{"compound": "Co3 Ni3 Pt1 W1", "space_group": "P-4m2", "system": "-2% [110] uniaxial strain", "method": "DFT-PBEsol", "electronic DOS in a window of about ±0.2 eV centered on the Fermi energy [states/eV per atom]": 1.073, "spin polarisation near the Fermi level [%]": -42.72, "max. atomic spin moment ms [Bohr magnetons]": 0.899, "strain energy per atom [meV per atom]": 5.870, "uniaxial stress σ (positive in tension) [GPa]": -8.145}
{"compound": "NiCu4Zn5", "space_group": "P4/mmm", "system": "-0.8% biaxial strain in the (001) plane", "method": "DFT-PBE", "strain component in the direction normal to (001) [%]": 1.521}
{"compound": "Cd4MnSe5", "space_group": "R3m", "system": "at 4 GPa", "method": "DFT-r2SCAN", "total magnetic moment per atom [μB/atom]": 0.50}
{"compound": "K1 O6 Sn2 Y1", "space_group": "Fm-3m", "method": "DFT-PBEsol", "S-wave velocity of the polycrystalline material [km s⁻¹]": 3.938, "Debye temperature from elastic wave velocities [K]": 555.5}
{"compound": "Pd8In2Se", "space_group": "P4/mmm", "system": "+6.75% shear strain between [100] and [001]", "method": "DFT (LDA)", "average nearest-neighbor distance ⟨dNN⟩ [Å]": 2.580, "shortest In–neighbor distance in the first coordination shell [Å]": 2.697, "largest In–ligand distance in the first coordination shell [Å]": 2.884}
{"compound": "Li1 Mg1 Pd2", "space_group": "Fm-3m", "method": "PET-OMat-S (machine-learned potential)", "ΔHf [eV/atom]": -0.62}
{"compound": "Ag2 Gd2 Pb1", "space_group": "P4/mbm", "method": "PBE+U", "ΔHf [eV/atom]": -0.34}
{"compound": "SnZrSe4", "space_group": "I-4", "system": "+3% biaxial strain in the (001) plane", "method": "DFT-r2SCAN", "CBM effective mass [m_e]": 0.67}
{"compound": "Ir1 Ni1 Si1", "space_group": "F-43m", "method": "DFT-r2SCAN", "electronic DOS in a window of about ±0.2 eV centered on the Fermi energy [states/eV per atom]": 0.838, "Fermi-surface average of vF [10⁵ m/s]": 3.525}
{"compound": "rock-salt ErSb", "system": "(111) plane strained biaxially by -1%", "experiment": "unstrained ErSb (Fm-3m): ordered moment 7 μB (for Er)", "method": "DFT-PBE", "electronic DOS in a window of about ±0.2 eV centered on the Fermi energy [states/eV per atom]": 2.974, "Fermi-surface average of vF [10⁵ m/s]": 1.008, "spin polarisation near the Fermi level [%]": -85.05, "max. atomic spin moment ms [Bohr magnetons]": 2.554, "strain energy per atom [meV per atom]": -29.23, "mean biaxial stress (tension positive) [GPa]": -0.435}
{"compound": "La2InFeO6", "space_group": "R-3", "method": "DFT (LDA)", "max. atomic spin moment ms [Bohr magnetons]": 4.089}
{"compound": "ordered InP0.25As0.75", "space_group": "Cmm2", "system": "+3.6% (100) biaxial strain, out-of-plane dimension fixed", "method": "GFN1-xTB (tight binding)", "strain energy per atom [meV per atom]": 25.82, "mean biaxial stress (tension positive) [GPa]": 3.842}
{"compound": "cubic ZrN", "system": "(001) plane strained biaxially by +3%", "experiment": "unstrained ZrN (Fm-3m): volume 11.99 Å³/atom (diffraction)", "method": "PET-OMAD-S (machine-learned potential)", "V/N [Å^3/atom]": 12.4}
{"compound": "Eu1 Pb1 S2", "space_group": "R-3m", "system": "(0001) plane strained biaxially by -3%", "method": "DFT-PBE", "max. atomic spin moment ms [Bohr magnetons]": 6.579, "strain energy per atom [meV per atom]": 12.70, "mean biaxial stress (tension positive) [GPa]": -2.513}
{"compound": "Tm4Ni3Ga16", "space_group": "P4/mmm", "method": "DFT-PBE", "V/N [Å^3/atom]": 17.4}
{"compound": "Bi2 Fe1 O6 Ru1", "space_group": "R3", "method": "PET-OMat-S (machine-learned potential)", "incompressibility [GPa]": 104}
{"compound": "K2AgNiF6", "space_group": "Fm-3m", "method": "DFT-r2SCAN", "total magnetic moment per atom [μB/atom]": 0.10}
{"compound": "Cd1 S2 Se1 Zn2", "space_group": "P3m1", "method": "DFT-PBEsol", "V/N [Å^3/atom]": 22.1}
{"compound": "In1 N3 Sc2", "space_group": "Immm", "system": "-2.4% [100] uniaxial strain", "method": "DFT-PBE", "εs": 48.4}
{"compound": "Co1 Cu2 Mn1 O4", "space_group": "I-4m2", "method": "PET-OMat-S (machine-learned potential)", "remark": "doubtful: it relaxed to a cell whose proportions differ from the given one's by over 8%", "V/N [Å^3/atom]": 10.5}
{"compound": "TaW", "space_group": "R-3m", "method": "DFT-r2SCAN", "V/N [Å^3/atom]": 17.4}
{"compound": "ordered W0.75Mo0.25Se2", "space_group": "Pmm2", "method": "PBE+D3(BJ)", "a-axis lattice constant [Å]": 3.277, "b lattice parameter [Å]": 12.76, "unit cell dimension c [Å]": 5.677, "crystallographic density Dx [g cm⁻³]": 8.950, "average nearest-neighbor distance ⟨dNN⟩ [Å]": 2.531, "shortest Mo–neighbor distance in the first coordination shell [Å]": 2.527}
{"compound": "Cu1 Sb1 Sr1", "space_group": "F-43m", "method": "PET-OMat-S (machine-learned potential)", "lowest ω_opt(Γ) (< 0 if imaginary) [1/cm]": 108.9}
{"compound": "As1 B4 N3", "space_group": "P-6m2", "system": "fixed B4N3P cell", "method": "PBE0", "theoretical lowest direct bandgap [eV]": 1.215}
{"compound": "Cr4 Si7 Zr4", "space_group": "I4/mmm", "method": "DFT-PBE", "ΔHf [eV/atom]": -0.64}
{"compound": "Co4 Pd1", "space_group": "Cmcm", "system": "+3% strain along the [100] axis, no transverse cell relaxation", "method": "DFT-PBE", "electronic DOS in a window of about ±0.2 eV centered on the Fermi energy [states/eV per atom]": 0.922, "spin polarisation near the Fermi level [%]": -66.41, "max. atomic spin moment ms [Bohr magnetons]": 1.915, "strain energy per atom [meV per atom]": 8.245, "uniaxial stress σ (positive in tension) [GPa]": 6.988}
{"compound": "w-BN", "space_group": "P63mc", "experiment": "BN (hexagonal (layered), P63/mmc): smallest direct gap 6.42 eV (film, 300 K, photocurrent excitation spectroscopy)", "method": "r2SCANh", "theoretical lowest direct bandgap [eV]": 9.842}
{"compound": "S2 Ta1 Te2 W1", "system": "two-dimensional crystal", "method": "DFT-r2SCAN", "a-axis lattice constant [Å]": 3.458, "b lattice parameter [Å]": 6.000, "average nearest-neighbor distance ⟨dNN⟩ [Å]": 2.535, "thickness d from the bottommost to the topmost atom [Å]": 3.357}
{"compound": "melonite (NiTe2)", "system": "(0001) plane strained biaxially by +2%", "method": "r2SCAN+rVV10", "lowest ω_opt(Γ) (< 0 if imaginary) [1/cm]": 71.99}
{"compound": "O4 Si1 Ti1", "space_group": "Cmmm", "system": "fixed GeSiO4 cell", "method": "DFT-HSE06", "theoretical band gap [eV]": 2.78}
{"compound": "O6 Pb2 Sb1 V1", "space_group": "Pmm2", "system": "+1% [010] uniaxial strain", "method": "SevenNet-0 (machine-learned potential)", "strain energy per atom [meV per atom]": 0.688, "uniaxial stress σ (positive in tension) [GPa]": 1.647}
{"compound": "ordered Ti0.5Zr0.5Te2", "space_group": "P2/m", "method": "DFT (LDA)", "theoretical band gap [eV]": 0.00}